First-principles data

Compound; Symmetry; Case; Functional; Remark; Result; expt.
Au2SnSb; #160; -; MACE-MPA-0 (machine-learned potential); without LO-TO splitting; top optical phonon 103 cm⁻¹; -
L21 ScCu2In; -; -; DFT-HSE06; -; volume 16.4 Å³ per atom; volume 16.09 Å³/atom (diffraction)
ordered MgTe0.25Se0.75; #221; -; PET-OMat-S (machine-learned potential); -; volume 22.5 Å³ per atom; -
Nb3W2Mo; Amm2; -; SCAN+rVV10; -; volume 16.4 Å³ per atom; -
Ag2MnSiS3Se; #8; -; DFT-HSE06; -; theoretical band gap 2.12 eV; -
Nb7Ge; Pm-3; -; DFT-PBEsol; without LO-TO splitting; top optical phonon 249 cm⁻¹; -
Nb3CuAu2Zn6; #65; -; vdW-DF2; -; volume 17.2 Å³ per atom; -
W2GaC; #160; constrained to the V2GaC lattice; MACE-MPA-0 (machine-learned potential); without LO-TO splitting; top optical phonon 579 cm⁻¹; -
CaGeIn4O8; #160; -; DFT-HSE06; -; theoretical smallest direct gap 2.715 eV; -
ZrMoN2; P-6m2; -; DFT (LDA); -; energy of formation -1.30 eV per atom; -
BaNiSn2Ge; I4mm; -; DFT-HSE06; -; theoretical band gap 0.00 eV; -
LaAlTe2; #6; uniaxially strained by -3.6% along [001], zero transverse strain; r2SCAN+SOC; -; "energy relative to the unstrained cell 14.21 meV/atom; uniaxial stress, positive in tension -4.452 GPa"; -